{"formula": "orthorhombic Rb3Np4O13", "sg": "#63", "xc": "r2SCAN meta-GGA", "volume per atom [Å³ per atom]": 16}
{"formula": "(H3O)CoCl3", "sg": "R3c", "xc": "r2SCAN meta-GGA", "E_f [eV atom⁻¹]": -0.9}
{"formula": "orthorhombic ThCu2P2", "sg": "#62", "xc": "r2SCAN meta-GGA", "volume per atom [Å³ per atom]": 17, "measured": "ThCu2P2 (P-3m1): volume = 18.18 Å³/atom (diffraction)"}
{"formula": "trigonal SrGeTeO6", "sg": "#149", "xc": "mBJ", "theoretical Eg (mBJ) [eV]": 5.26}
{"formula": "TaNiOs2", "sg": "C2/m", "xc": "r2SCAN meta-GGA", "volumetric mass density [g/cm^3]": 18.40, "cohesion energy [eV atom⁻¹]": 7.45, "density of states at the Fermi level [per eV per atom]": 0.61}
{"formula": "rhombohedral V2CN", "sg": "#166", "xc": "r2SCAN meta-GGA", "modulus of rigidity [GPa]": 196, "elastic modulus (E) [GPa]": 478}
{"formula": "triclinic Ag3Mn2O5", "sg": "#2", "xc": "r2SCAN+U", "volume per atom [Å³ per atom]": 12}
{"formula": "MgScTi2O6", "sg": "R3", "xc": "r2SCAN+rVV10", "remark": "the magnetic order is undecided", "maximum local magnetic moment [μB]": 0.36, "magnetisation μ0M [T]": 0.11, "absolute DOS spin polarization at EF [%]": 100, "energy gain of the FM state over the most stable alternative spin configuration [meV per magnetic atom]": 4.6}